DFT results

Nb3Rh in Pm-3n, +2% biaxial strain in the (111) plane by r2SCAN => electronic density of states near the Fermi level (within about 0.2 eV) 0.681 states/eV per atom, ΔE vs. the undeformed cell 11.96 meV/atom, half-trace of the in-plane stress tensor (compression negative) 5.417 GPa
rhombohedral Pb3ZnSTe3 in #160, on the lattice of Hg3ZnSTe3 by r2SCAN => electronic density of states near the Fermi level (within about 0.2 eV) 0.139 states/eV per atom
monoclinic AgAuS2 in #12, -1% uniaxial strain along [100] by LDA => electronic density of states near the Fermi level (within about 0.2 eV) 0.184 states/eV per atom, average electron speed at the Fermi level 4.797 10⁵ m/s, ΔE vs. the undeformed cell 0.208 meV/atom, axial stress under uniaxial loading (tensile positive) -0.268 GPa
tetragonal Ti3NiRh2 in #123, on the lattice of Ti3IrRh2 by PBEsol => electronic density of states near the Fermi level (within about 0.2 eV) 1.357 states/eV per atom
hexagonal YP2 in #191 by HSE06 => electronic density of states near the Fermi level (within about 0.2 eV) 0.364 states/eV per atom, average electron speed at the Fermi level 9.970 10⁵ m/s
IrNiSi4 in R-3m by PBEsol => electronic density of states near the Fermi level (within about 0.2 eV) 0.222 states/eV per atom, shear modulus (VRH average) 45.35 GPa, Hill Young's modulus E_H 125.3 GPa, elastic stiffness c11 237.1 GPa, elastic stiffness c12 145.2 GPa, elastic stiffness c13 138.6 GPa
TaNb in Fd-3m by r2SCAN => electronic density of states near the Fermi level (within about 0.2 eV) 1.356 states/eV per atom, average electron speed at the Fermi level 5.595 10⁵ m/s, shear modulus (VRH average) 46.36 GPa, Hill Young's modulus E_H 128.5 GPa, elastic stiffness c11 262.8 GPa, elastic stiffness c12 149.8 GPa
tetragonal Ti2Ta5Mo in #139 by HSE06 => electronic density of states near the Fermi level (within about 0.2 eV) 1.182 states/eV per atom
tetragonal Sr2NbO4 in #139, -1% uniaxial strain along [110] by r2SCAN => electronic density of states near the Fermi level (within about 0.2 eV) 0.415 states/eV per atom, ΔE vs. the undeformed cell 0.593 meV/atom, axial stress under uniaxial loading (tensile positive) -1.382 GPa
Pt2Pd3 in I4/mmm, +1% biaxial strain in the (110) plane by LAK => electronic density of states near the Fermi level (within about 0.2 eV) 1.810 states/eV per atom
InGeGaTe3 in P3m1 by PBEsol => electronic density of states near the Fermi level (within about 0.2 eV) 0.445 states/eV per atom, free-carrier plasma energy averaged over all directions 4.482 eV, intraband plasma energy for polarisation parallel to the basal plane 4.432 eV, bare c-axis plasma frequency ω_p,c 4.582 eV, ρ_0λ averaged over transport directions 20.01 10⁻¹⁶ Ω m², in-plane ρ_0 × λ (⊥ c) 20.28 10⁻¹⁶ Ω m²
tetragonal Rh5Cu in #123, at 4 GPa by LDA => electronic density of states near the Fermi level (within about 0.2 eV) 1.286 states/eV per atom
tetragonal Ag2ZnPbTe4 in #121, at 3 GPa by PBEsol => electronic density of states near the Fermi level (within about 0.2 eV) 0.307 states/eV per atom
tetragonal Pb2CaAsBr2Cl in #123, on the lattice of Pb2CaSbBr2Cl by LDA => electronic density of states near the Fermi level (within about 0.2 eV) 0.150 states/eV per atom
orthorhombic YCuAl2 in #63 by r2SCAN => electronic density of states near the Fermi level (within about 0.2 eV) 0.375 states/eV per atom
tetragonal CaMg3Zn in #107 by BEEF-vdW => electronic density of states near the Fermi level (within about 0.2 eV) 0.613 states/eV per atom
tetragonal CaAg2GaGe in #107 by MS0 => electronic density of states near the Fermi level (within about 0.2 eV) 0.395 states/eV per atom
orthorhombic ZrVNb2N4 in #25 by HSEsol+SOC => electronic density of states near the Fermi level (within about 0.2 eV) 0.352 states/eV per atom
cubic TiMnRhPb in #216 by LDA => electronic density of states near the Fermi level (within about 0.2 eV) 0.479 states/eV per atom, average electron speed at the Fermi level 1.521 10⁵ m/s
tetragonal BaTeSe2 in #99, +2% biaxial strain in the (001) plane by WC (remark: doubtful: the k-points may have missed a band edge, or a crossing of bands) => electronic density of states near the Fermi level (within about 0.2 eV) 0.111 states/eV per atom
Al in Fm-3m by TM => electronic density of states near the Fermi level (within about 0.2 eV) 0.376 states/eV per atom, average electron speed at the Fermi level 14.57 10⁵ m/s, free-carrier plasma energy averaged over all directions 12.20 eV, ρ_0λ averaged over transport directions 5.129 10⁻¹⁶ Ω m²; vs experiment: plasma energy 15.2 eV (from fit of measured dielectric function to free-electron model, optical), product of resistivity and mean free path 7.6 10⁻¹⁶ Ω m² (single crystal, by Fuchs' model, residual resistivity against thickness)
HfVCSi in Pmn21, on the lattice of HfTiCSi by HSE06 => electronic density of states near the Fermi level (within about 0.2 eV) 0.512 states/eV per atom
HfZrS2Te2 in P-3m1, +1.5% biaxial strain in the (0001) plane by vdW-DF => electronic density of states near the Fermi level (within about 0.2 eV) 0.331 states/eV per atom, half-trace of the in-plane stress tensor (compression negative) 1.354 GPa
orthorhombic ordered Sn0.5Ge0.25Si0.25 in #25, at 2 GPa by mBEEF => electronic density of states near the Fermi level (within about 0.2 eV) 0.024 states/eV per atom